Within PBEsol, intermetallic TiTaFeIr [F-43m, cubic] is found to have an elastic constant C12 of 204.4 GPa, an elastic constant C44 of 80.49 GPa, a largest local spin magnetic moment μ_spin of 1.609 μB, a Poisson's ratio from the Hill-averaged bulk and shear moduli of 0.374, an aggregate compressional wave velocity VP of 4.852 km s⁻¹ and a vt (polycrystal) of 2.174 km s⁻¹.
quaternary Heusler CrFeCoGe [F-43m, cubic] was studied in PBEsol, where its elastic constant C12 equals 228.4 GPa, its elastic constant C44 equals 138.9 GPa, its largest local spin magnetic moment μ_spin equals 1.659 μB and its Poisson's ratio from the Hill-averaged bulk and shear moduli equals 0.375.
Within r2SCAN, intermetallic Pt2NiGa [P4/mmm, tetragonal] is found to have an elastic constant C12 of 175.2 GPa, an elastic constant C13 of 178.6 GPa, an elastic constant C33 of 297.3 GPa, an elastic constant C44 of 99.37 GPa, a largest local spin magnetic moment μ_spin of 0.692 μB and a Poisson's ratio from the Hill-averaged bulk and shear moduli of 0.319.
Within PBEsol, intermetallic WMn2Zn [P4/mmm, tetragonal] is found to have an elastic constant C12 of 180.5 GPa, an elastic constant C13 of 151.5 GPa, an elastic constant C33 of 296.3 GPa, an elastic constant C44 of 113.8 GPa, a largest local spin magnetic moment μ_spin of 1.091 μB and a Poisson's ratio from the Hill-averaged bulk and shear moduli of 0.291.
intermetallic Pd2CoIn [P4/mmm, tetragonal] was studied in PBEsol, where its elastic constant C12 equals 141.0 GPa, its elastic constant C13 equals 148.6 GPa, its elastic constant C33 equals 225.5 GPa, its elastic constant C44 equals 88.29 GPa, its largest local spin magnetic moment μ_spin equals 1.712 μB and its Poisson's ratio from the Hill-averaged bulk and shear moduli equals 0.344.
intermetallic PdNi2Al [P4/mmm, tetragonal] was studied in r2SCAN, where its elastic constant C12 equals 167.0 GPa, its elastic constant C13 equals 155.8 GPa, its elastic constant C33 equals 264.4 GPa, its elastic constant C44 equals 128.2 GPa, its largest local spin magnetic moment μ_spin equals 0.431 μB and its Poisson's ratio from the Hill-averaged bulk and shear moduli equals 0.303.
L12 Fe3Ge was studied in PBEsol, where its elastic constant C12 equals 187.4 GPa, its elastic constant C44 equals 117.2 GPa, its largest local spin magnetic moment μ_spin equals 2.107 μB, its Poisson's ratio from the Hill-averaged bulk and shear moduli equals 0.345, its aggregate compressional wave velocity VP equals 5.974 km s⁻¹ and its vt (polycrystal) equals 2.908 km s⁻¹. Experimentally, Fe3Ge (Pm-3m) has an ordered moment of 2.2 μB (for Fe, by magnetisation measurements).
intermetallic CoIn [Pm-3m, cubic] was studied in LDA, where its elastic constant C12 equals 147.0 GPa, its elastic constant C44 equals 96.51 GPa, its largest local spin magnetic moment μ_spin equals 0.335 μB, its Poisson's ratio from the Hill-averaged bulk and shear moduli equals 0.345, its aggregate compressional wave velocity VP equals 4.859 km s⁻¹ and its vt (polycrystal) equals 2.365 km s⁻¹.
Within r2SCAN, FeNi3 [I4/mmm] is found to have an elastic constant C12 of 172.2 GPa, an elastic constant C13 of 167.3 GPa, an elastic constant C33 of 298.6 GPa, an elastic constant C44 of 132.1 GPa, a largest local spin magnetic moment μ_spin of 3.134 μB and a Poisson's ratio from the Hill-averaged bulk and shear moduli of 0.297. In the lab, Fe0.25Ni0.75 (Pm-3m) shows an ordered moment of 3.1 μB (single crystal, for Fe, 300 K, atomically ordered, neutron scattering).
Within PBEsol, nickel (Ni) [Fm-3m, cubic] is found to have an elastic constant C12 of 183.3 GPa, an elastic constant C44 of 148.9 GPa, a largest local spin magnetic moment μ_spin of 0.628 μB, a Poisson's ratio from the Hill-averaged bulk and shear moduli of 0.296, an aggregate compressional wave velocity VP of 6.283 km s⁻¹ and a vt (polycrystal) of 3.383 km s⁻¹. As measured, Ni (Fm-3m) has a C12 of 151 GPa, a C44 of 122 GPa (single crystal, 298 K, zero magnetic field), an ordered moment of 0.62 μB (for Ni, neutron scattering), a Poisson's ratio of 0.31 (fcc), a longitudinal speed of sound of 5480 m/s, or 5.48 km/s (polycrystal, unmagnetized) and a transverse speed of sound of 3.016 km/s (298 K, quasi-isotropic).
Ti2CoCu [P4/mmm] was studied in PBEsol, where its elastic constant C12 equals 152.5 GPa, its elastic constant C13 equals 148.1 GPa, its elastic constant C33 equals 185.0 GPa, its elastic constant C44 equals 46.13 GPa, its largest local spin magnetic moment μ_spin equals 0.598 μB and its Poisson's ratio from the Hill-averaged bulk and shear moduli equals 0.402.
Within PBEsol, FeAlGe (iron aluminum germanide) [I4mm, tetragonal] is found to have an elastic constant C12 of 131.0 GPa, an elastic constant C13 of 108.0 GPa, an elastic constant C33 of 248.5 GPa, an elastic constant C44 of 124.2 GPa, a largest local spin magnetic moment μ_spin of 1.109 μB and a Poisson's ratio from the Hill-averaged bulk and shear moduli of 0.265.